Calculated properties

Within HSE06@PBE, Mg2CdZnO4 in P3m1 (+3.6% biaxial strain in the (11-20) plane, other dimensions held) is found to have a calculated band gap of 2.01 eV. Ge<sub>2</sub>N<sub>2</sub>O in Imm2 was studied in HSE06@PBE, where its calculated band gap equals 3.82 eV. Within optB88-vdW, Ta<sub>2</sub>NbSe<sub>2</sub>Te<sub>4</sub> in Cm (under uniaxial strain of -0.75% in the [001] direction) is found to have a calculated band gap of 0.00 eV. Within GW (G₀W₀@PBE), delafossite ScCuO<sub>2</sub> in R-3m (under uniaxial strain of +2.4% in the [0001] direction) is found to have a calculated band gap of 3.50 eV. When unstrained ScCuO2 (3-layer polytype, R-3m) is measured, the optical gap is 3.88 eV (powder, UV-vis absorption spectra). B<sub>3</sub>N<sub>2</sub>P in P-6m2 was studied in HSEsol, where its calculated band gap equals 0.30 eV. Within HSE06@PBE, SnSi<sub>7</sub>Ge<sub>8</sub> in Cm is found to have a calculated band gap of 0.94 eV. Co<sub>3</sub>NiSi<sub>4</sub> in R3 (keeping the Co<sub>3</sub>PtSi<sub>4</sub> lattice) was studied in LDA, where its calculated band gap equals 0.00 eV. Within PBE0@PBE, GaAlO<sub>3</sub> in Cm (-2.4% (100) biaxial strain) is found to have a calculated band gap of 6.02 eV. As measured, GaAlO3 (alloy, R-3c) has a band gap of 6.45 eV (film, XPS energy-loss onset). Within PBE0, Zn<sub>7</sub>S<sub>4</sub>Se<sub>3</sub> in R3m (R3m ordering, 14% unlike pairs) is found to have a calculated band gap of 3.18 eV. Zr<sub>3</sub>Sn<sub>3</sub>N<sub>8</sub> in P-6 was studied in HSE06, where its calculated band gap equals 2.24 eV. Nb<sub>4</sub>AsP<sub>3</sub> in C2 (+2.25% (010) biaxial strain) was studied in r2SCAN, where its calculated band gap equals 0.00 eV. Within LAK, Fe<sub>4</sub>Co<sub>3</sub>Ni in P4/mmm is found to have a calculated band gap of 0.00 eV.